r²SCAN run on SrCuO2 in Cmcm, -2% biaxial strain in the (010) plane finished: unit-cell parameter a = 3.525 angstrom, unit cell dimension b = 16.34 angstrom, c = 3.853 angstrom, mass density = 5.482 g cm⁻³, average nearest-neighbour interatomic distance = 2.055 angstrom, shortest center-to-vertex distance in the O coordination polyhedron = 1.898 angstrom; vs measured: SrCuO2 (Cmcm): a = 3.57, b = 16.32, c = 3.91 Å (300 K, on the paper's own axes); unstrained SrCuO2 (Cmcm): density 5.32 g/cm³ (single crystal, X-ray density)
r²SCAN run on CsF6LiZn in P312 finished: unit-cell parameter a = 5.173 angstrom, mass density = 3.581 g cm⁻³, average nearest-neighbour interatomic distance = 2.012 angstrom, shortest center-to-vertex distance in the Zn coordination polyhedron = 1.888 angstrom, distance from zinc to the furthest atom in its first coordination sphere = 1.888 angstrom
r²SCAN run on Al6NbV in P4/mmm finished: unit-cell parameter a = 3.793 angstrom, c = 8.407 angstrom, mass density = 4.198 g cm⁻³, average nearest-neighbour interatomic distance = 2.682 angstrom
r²SCAN run on Ag3AuLa2Si4 in C222, under 4.5 GPa finished: unit-cell parameter a = 6.034 angstrom, unit cell dimension b = 10.43 angstrom, c = 6.012 angstrom, mass density = 7.993 g cm⁻³, average nearest-neighbour interatomic distance = 2.599 angstrom, shortest center-to-vertex distance in the Au coordination polyhedron = 2.564 angstrom
r²SCAN+rVV10 run on Sn2SSe2Te in P3m1 finished: unit-cell parameter a = 3.847 angstrom, c = 12.61 angstrom, mass density = 5.702 g cm⁻³, average nearest-neighbour interatomic distance = 2.720 angstrom
HSE06 run on AgAsIn2S2 in I-4m2, under 1 GPa finished: unit-cell parameter a = 4.150 angstrom, c = 17.85 angstrom, mass density = 5.150 g cm⁻³, average nearest-neighbour interatomic distance = 2.529 angstrom, shortest center-to-vertex distance in the S coordination polyhedron = 2.505 angstrom, distance from sulfur to the furthest atom in its first coordination sphere = 2.561 angstrom
HSE06 run on Al3NP2 in Imm2 finished: unit-cell parameter a = 3.586 angstrom, unit cell dimension b = 10.90 angstrom, c = 5.039 angstrom, mass density = 2.645 g cm⁻³, average nearest-neighbour interatomic distance = 2.063 angstrom, shortest center-to-vertex distance in the N coordination polyhedron = 1.902 angstrom
r²SCAN run on Br2F2RbSc in P4/mmm finished: unit-cell parameter a = 4.069 angstrom, c = 9.152 angstrom, mass density = 3.596 g cm⁻³, average nearest-neighbour interatomic distance = 2.479 angstrom, mean nearest-neighbor distance dNN(Br) = 2.653 angstrom
r²SCAN run on Ca3N2 (calcium nitride) in P-3m1 finished: unit-cell parameter a = 3.896 angstrom, c = 6.560 angstrom, mass density = 2.855 g cm⁻³, average nearest-neighbour interatomic distance = 2.425 angstrom; vs measured: Ca3N2 (β, pseudohexagonal): density 2.67 g/cm³ (theoretical (X-ray) density)
r²SCAN run on CaCd2Sb2 in P-3m1, under 6 GPa finished: unit-cell parameter a = 4.536 angstrom, c = 7.293 angstrom, mass density = 6.496 g cm⁻³, average nearest-neighbour interatomic distance = 2.872 angstrom, shortest center-to-vertex distance in the Cd coordination polyhedron = 2.813 angstrom, distance from cadmium to the furthest atom in its first coordination sphere = 3.225 angstrom; vs measured: CaCd2Sb2 (P-3m1) at ambient pressure: a = 4.649, c = 7.597 Å (diffraction)
r²SCAN run on As2BrClSr4 in P2/m, ε_biax = -1% in the (100) plane finished: unit-cell parameter a = 7.767 angstrom, unit cell dimension b = 4.488 angstrom, c = 7.774 angstrom, mass density = 4.002 g cm⁻³, average nearest-neighbour interatomic distance = 3.106 angstrom, shortest center-to-vertex distance in the Cl coordination polyhedron = 3.303 angstrom
r²SCAN run on HLi3Te in Pm-3m finished: unit-cell parameter a = 4.181 angstrom, mass density = 3.395 g cm⁻³, average nearest-neighbour interatomic distance = 2.264 angstrom; vs measured: a = 4.222 Å (cubic antiperovskite, 300 K, powder XRD)
r²SCAN run on BaBiBO4 in C2/m finished: unit-cell parameter a = 13.18 angstrom, unit cell dimension b = 5.163 angstrom, c = 6.572 angstrom, mass density = 6.377 g cm⁻³, average nearest-neighbour interatomic distance = 1.770 angstrom, cell angle beta (conventional cell) = 101.2 deg
r²SCAN run on Al2As5B2In in R3m finished: unit-cell parameter a = 3.818 angstrom, c = 48.09 angstrom, mass density = 4.636 g cm⁻³, average nearest-neighbour interatomic distance = 2.262 angstrom
r²SCAN run on AuBiSn in F-43m finished: unit-cell parameter a = 6.883 angstrom, mass density = 10.69 g cm⁻³, average nearest-neighbour interatomic distance = 2.981 angstrom
HSE06 run on Ca6SeTe5 in C2/m finished: unit-cell parameter a = 7.730 angstrom, unit cell dimension b = 13.38 angstrom, c = 7.724 angstrom, mass density = 4.222 g cm⁻³, average nearest-neighbour interatomic distance = 3.097 angstrom, cell angle beta (conventional cell) = 109.5 deg
r²SCAN run on L12 TaCo3 in Pm-3m finished: unit-cell parameter a = 3.600 angstrom, mass density = 12.73 g cm⁻³, average nearest-neighbour interatomic distance = 2.546 angstrom, shortest center-to-vertex distance in the Ta coordination polyhedron = 2.546 angstrom, distance from tantalum to the furthest atom in its first coordination sphere = 2.546 angstrom; vs measured: a = 3.647 Å (α, fcc), density 12.25 g/cm³ (α, Cu3Au type, X-ray density, metastable phase, X-ray diffraction)
HSE06 run on SrCO3 (strontium carbonate) in R3m finished: unit-cell parameter a = 5.138 angstrom, c = 8.619 angstrom, mass density = 3.732 g cm⁻³, average nearest-neighbour interatomic distance = 1.538 angstrom, shortest center-to-vertex distance in the Sr coordination polyhedron = 2.555 angstrom, distance from strontium to the furthest atom in its first coordination sphere = 2.747 angstrom; vs measured: SrCO3 (strontianite, Pnma): density 3.78 g/cm³ (from specific gravity)
r²SCAN run on Sc3Hf2AlRh6 in Immm, -1.2% biaxial strain in the (010) plane finished: unit-cell parameter a = 4.491 angstrom, unit cell dimension b = 6.453 angstrom, c = 13.45 angstrom, mass density = 9.684 g cm⁻³, average nearest-neighbour interatomic distance = 2.729 angstrom, shortest center-to-vertex distance in the Al coordination polyhedron = 2.747 angstrom
r²SCAN run on Cs2SeI4 in I4/mmm finished: unit-cell parameter a = 8.456 angstrom, c = 10.35 angstrom, mass density = 3.827 g cm⁻³, average nearest-neighbour interatomic distance = 3.155 angstrom, shortest center-to-vertex distance in the Se coordination polyhedron = 2.835 angstrom, distance from selenium to the furthest atom in its first coordination sphere = 2.835 angstrom
r²SCAN run on HfZrO4 (HZO) in I-4m2, under 5 GPa finished: unit-cell parameter a = 3.972 angstrom, c = 10.46 angstrom, mass density = 6.716 g cm⁻³, average nearest-neighbour interatomic distance = 2.046 angstrom, shortest center-to-vertex distance in the Hf coordination polyhedron = 2.041 angstrom, distance from hafnium to the furthest atom in its first coordination sphere = 2.101 angstrom
r²SCAN run on Nb2Ti2GeSi in P4mm finished: unit-cell parameter a = 3.626 angstrom, c = 7.312 angstrom, mass density = 6.602 g cm⁻³, average nearest-neighbour interatomic distance = 2.624 angstrom
r²SCAN run on Au2CuPt3 in P-3m1, uniaxial strain ε = -0.5% along [1-100] finished: unit-cell parameter a = 2.778 angstrom, c = 13.80 angstrom, mass density = 18.72 g cm⁻³, average nearest-neighbour interatomic distance = 2.696 angstrom, shortest center-to-vertex distance in the Cu coordination polyhedron = 2.615 angstrom, distance from copper to the furthest atom in its first coordination sphere = 2.792 angstrom
r²SCAN run on wurtzite aluminum arsenide finished: unit-cell parameter a = 4.005 angstrom, c = 6.588 angstrom, mass density = 3.699 g cm⁻³, average nearest-neighbour interatomic distance = 2.456 angstrom, average distance from As to its 4 nearest neighbors = 2.458 angstrom; vs measured: AlAs (zincblende, F-43m): density 3.76 g/cm³ (calculated from lattice parameter)
r²SCAN run on Zn3Zr in P63/mmc finished: unit-cell parameter a = 5.853 angstrom, c = 4.317 angstrom, mass density = 7.451 g cm⁻³, average nearest-neighbour interatomic distance = 2.710 angstrom
r²SCAN run on BaCa4Cd in P4/mmm, +3% biaxial strain in the (001) plane finished: unit-cell parameter a = 4.108 angstrom, c = 14.97 angstrom, mass density = 2.695 g cm⁻³, average nearest-neighbour interatomic distance = 3.683 angstrom, shortest center-to-vertex distance in the Cd coordination polyhedron = 3.392 angstrom, distance from cadmium to the furthest atom in its first coordination sphere = 3.392 angstrom
r²SCAN run on AgPd2Sb in Fm-3m finished: unit-cell parameter a = 6.496 angstrom, mass density = 10.72 g cm⁻³, average nearest-neighbour interatomic distance = 2.813 angstrom
r²SCAN run on vanadium aluminum carbide MAX phase in P63/mmc finished: unit-cell parameter a = 2.886 angstrom, c = 13.12 angstrom, mass density = 4.945 g cm⁻³, average nearest-neighbour interatomic distance = 2.188 angstrom, shortest center-to-vertex distance in the Al coordination polyhedron = 2.726 angstrom, distance from aluminum to the furthest atom in its first coordination sphere = 2.886 angstrom; vs measured: a = 2.91, c = 13.14 Å (powder, XRD), density 4.81 g/cm³ (polycrystal)
r²SCAN run on Pd4Zn2InSn in P4/mmm finished: unit-cell parameter a = 4.490 angstrom, c = 6.284 angstrom, mass density = 10.35 g cm⁻³, average nearest-neighbour interatomic distance = 2.735 angstrom
r²SCAN run on RhCu2Ga in P4/mmm, +2% uniaxial strain along [110] finished: unit-cell parameter a = 3.630 angstrom, c = 3.873 angstrom, mass density = 9.754 g cm⁻³, average nearest-neighbour interatomic distance = 2.539 angstrom, shortest center-to-vertex distance in the Cu coordination polyhedron = 2.539 angstrom, distance from copper to the furthest atom in its first coordination sphere = 2.654 angstrom
HSE06 run on Ba2LaO6Ta in C2/m finished: unit-cell parameter a = 10.51 angstrom, unit cell dimension b = 6.085 angstrom, c = 6.148 angstrom, mass density = 7.133 g cm⁻³, average nearest-neighbour interatomic distance = 2.175 angstrom, cell angle beta (conventional cell) = 125.1 deg
r²SCAN run on B2NP in Pmn21 finished: unit-cell parameter a = 2.881 angstrom, unit cell dimension b = 5.066 angstrom, c = 4.744 angstrom, mass density = 3.194 g cm⁻³, average nearest-neighbour interatomic distance = 1.681 angstrom, average distance from P to its 4 nearest neighbors = 1.897 angstrom